{"compound": "PbTa3S6", "space_group": "P63/mcm", "method": "r2SCAN", "cell volume per atom [Å³ per atom]": 21.8}
{"compound": "Sr₂RbIO₆", "space_group": "R3̄", "method": "r2SCAN", "electric field gradient V_zz at Rb [×10²¹ V/m²]": 4.59, "quadrupole asymmetry parameter for rubidium": 0.00, "Rb NQCC (absolute value) [MHz]": 14.8, "highest-frequency Rb NQR line [MHz]": 7.41, "electric field gradient V_zz at Sr [×10²¹ V/m²]": 5.85, "quadrupole asymmetry parameter for strontium": 0.00}
{"compound": "C10H10Br6N2O2U", "space_group": "P-1", "method": "r2SCAN+rVV10", "cell volume per atom [Å³ per atom]": 15.5, "experimental value": "volume = 16.34 Å³/atom (293 K, diffraction)"}
{"compound": "YRhIn2", "space_group": "Cmcm", "method": "r2SCAN", "ΔE_f [eV/atom]": -0.73}